{"compound": "Y2InC", "space_group": "R-3m, No. 166", "method": "r2SCAN meta-GGA", "remark": "doubtful: the average over energy may be far from the value at the Fermi level itself, and can even change the other way", "near-Fermi-level density of states (DOS, window half-width ≈ 0.2 eV) [states/eV per atom]": 0.587}
{"compound": "NbTiN2", "space_group": "Pmc21, No. 26", "system": "fixed NbMoN2 cell", "method": "MS1", "near-Fermi-level density of states (DOS, window half-width ≈ 0.2 eV) [states/eV per atom]": 0.610}
{"compound": "YPdP", "space_group": "P63/mmc", "system": "on the lattice of LaPdP", "method": "HSE06 hybrid DFT", "near-Fermi-level density of states (DOS, window half-width ≈ 0.2 eV) [states/eV per atom]": 0.270}
{"compound": "MgPd5Te", "space_group": "P4/mmm, No. 123", "method": "DFT (PBEsol)", "near-Fermi-level density of states (DOS, window half-width ≈ 0.2 eV) [states/eV per atom]": 0.251, "G_Hill [GPa]": 54.87, "Young's modulus E in the Hill approximation [GPa]": 146.3, "elastic stiffness constant C11 [GPa]": 196.3, "elastic stiffness constant C12 [GPa]": 109.1, "elastic stiffness constant C13 [GPa]": 128.1}
{"compound": "rock-salt GaTe", "system": "-3% strain applied along the [111] axis", "method": "DFT (PBEsol)", "near-Fermi-level density of states (DOS, window half-width ≈ 0.2 eV) [states/eV per atom]": 0.391, "average band velocity magnitude at EF [10⁵ m/s]": 11.52, "energy difference ΔE with respect to the unstrained lattice [meV/atom]": 2.988, "stress along the uniaxial loading direction (positive for tension) [GPa]": -1.494}
{"compound": "ZnGaSn", "space_group": "Fmmm", "method": "HSE06 hybrid DFT", "remark": "doubtful: it relaxed to a cell whose proportions differ from the given one's by over 8%", "near-Fermi-level density of states (DOS, window half-width ≈ 0.2 eV) [states/eV per atom]": 0.342}
{"compound": "Ru2TaNbN4", "space_group": "P3m1", "system": "on the lattice of Ti2TaNbN4", "method": "v2-sregTM", "near-Fermi-level density of states (DOS, window half-width ≈ 0.2 eV) [states/eV per atom]": 0.503}
{"compound": "SrMg2Ag4", "space_group": "I4/mmm, No. 139", "method": "r²SCAN+rVV10", "remark": "doubtful", "near-Fermi-level density of states (DOS, window half-width ≈ 0.2 eV) [states/eV per atom]": 0.325}
{"compound": "hcp Au", "system": "-0.5% strain applied along the [11-20] axis", "method": "DFT-LDA", "near-Fermi-level density of states (DOS, window half-width ≈ 0.2 eV) [states/eV per atom]": 0.283, "average band velocity magnitude at EF [10⁵ m/s]": 13.51}
{"compound": "Ni3ZnC", "space_group": "Pm-3m", "system": "-0.8% biaxial strain in the (001) plane", "method": "r2SCAN meta-GGA", "near-Fermi-level density of states (DOS, window half-width ≈ 0.2 eV) [states/eV per atom]": 0.901, "energy difference ΔE with respect to the unstrained lattice [meV/atom]": 1.734, "mean in-plane normal stress in the tension-positive convention [GPa]": -3.468}
{"compound": "VMo2N3", "space_group": "R32, No. 155", "method": "DFT (PBEsol)", "near-Fermi-level density of states (DOS, window half-width ≈ 0.2 eV) [states/eV per atom]": 0.501, "G_Hill [GPa]": 229.1, "Young's modulus E in the Hill approximation [GPa]": 570.9, "elastic stiffness constant C11 [GPa]": 677.4, "elastic stiffness constant C12 [GPa]": 188.7, "elastic stiffness constant C13 [GPa]": 201.8}
{"compound": "TaNb2Mn", "space_group": "Immm, No. 71", "method": "TM", "near-Fermi-level density of states (DOS, window half-width ≈ 0.2 eV) [states/eV per atom]": 0.614, "average band velocity magnitude at EF [10⁵ m/s]": 5.057}
{"compound": "TiRhCu", "space_group": "C2/c, No. 15", "system": "ε_biax = +4.5% in the (010) plane", "method": "r²SCAN+D3(BJ)-ATM", "near-Fermi-level density of states (DOS, window half-width ≈ 0.2 eV) [states/eV per atom]": 0.506, "energy difference ΔE with respect to the unstrained lattice [meV/atom]": 55.17, "mean in-plane normal stress in the tension-positive convention [GPa]": 13.25}
{"compound": "BaMg2AgAu", "space_group": "I4mm, No. 107", "method": "HSE06 hybrid DFT", "near-Fermi-level density of states (DOS, window half-width ≈ 0.2 eV) [states/eV per atom]": 0.443}
{"compound": "ZrPdGe", "space_group": "P-62m", "method": "HSE06 hybrid DFT", "near-Fermi-level density of states (DOS, window half-width ≈ 0.2 eV) [states/eV per atom]": 0.183}
{"compound": "MoPd2", "space_group": "Cmcm, No. 63", "method": "optB88-vdW", "near-Fermi-level density of states (DOS, window half-width ≈ 0.2 eV) [states/eV per atom]": 0.586}
{"compound": "Y2HfAs3", "space_group": "P-3m1, No. 164", "method": "HSE06 hybrid DFT", "near-Fermi-level density of states (DOS, window half-width ≈ 0.2 eV) [states/eV per atom]": 0.234, "G_Hill [GPa]": 66.18, "Young's modulus E in the Hill approximation [GPa]": 161.9, "elastic stiffness constant C11 [GPa]": 180.6, "elastic stiffness constant C12 [GPa]": 47.37, "elastic stiffness constant C13 [GPa]": 64.25}
{"compound": "ordered Cd0.75Zn0.25O", "space_group": "I4/mmm, No. 139", "method": "WC", "near-Fermi-level density of states (DOS, window half-width ≈ 0.2 eV) [states/eV per atom]": 0.112}
{"compound": "Zr2TiGa", "space_group": "P4/mmm, No. 123", "system": "fixed Zr2TiSn cell", "method": "r²SCAN+D3(BJ)-ATM", "near-Fermi-level density of states (DOS, window half-width ≈ 0.2 eV) [states/eV per atom]": 1.004}
{"compound": "IrB", "space_group": "P63/mmc, No. 194", "method": "r2SCAN meta-GGA", "near-Fermi-level density of states (DOS, window half-width ≈ 0.2 eV) [states/eV per atom]": 0.140, "intraband plasma frequency ωp (isotropic average) [eV]": 4.872, "bare in-plane plasma frequency ωp,ab [eV]": 4.675, "Drude plasma frequency for light polarized along c [eV]": 5.244, "ρ × λ (directional average) [10⁻¹⁶ Ω m²]": 19.10, "ρλ perpendicular to the c-axis [10⁻¹⁶ Ω m²]": 25.28}
{"compound": "SnReS3Se", "space_group": "P3m1", "method": "DFT-LDA", "near-Fermi-level density of states (DOS, window half-width ≈ 0.2 eV) [states/eV per atom]": 0.405}
{"compound": "Zr2VFe3", "space_group": "R-3m", "method": "MS-PBEl", "remark": "doubtful", "near-Fermi-level density of states (DOS, window half-width ≈ 0.2 eV) [states/eV per atom]": 0.814, "spin polarization P close to the Fermi level [%]": -1.21, "maximum site-projected spin moment [μB]": 1.799}
{"compound": "Sc3Zn2Ga", "space_group": "P-3m1", "system": "+0.8% biaxial strain in the (0001) plane", "method": "DFT (PBEsol)", "near-Fermi-level density of states (DOS, window half-width ≈ 0.2 eV) [states/eV per atom]": 0.803, "energy difference ΔE with respect to the unstrained lattice [meV/atom]": 1.483, "mean in-plane normal stress in the tension-positive convention [GPa]": 1.655}
{"compound": "NiSi2", "space_group": "Fm-3m, No. 225", "method": "r2SCAN meta-GGA", "near-Fermi-level density of states (DOS, window half-width ≈ 0.2 eV) [states/eV per atom]": 0.274, "average band velocity magnitude at EF [10⁵ m/s]": 6.650, "intraband plasma frequency ωp (isotropic average) [eV]": 5.368, "ρ × λ (directional average) [10⁻¹⁶ Ω m²]": 13.76, "lab value": "plasma energy 4.6 eV"}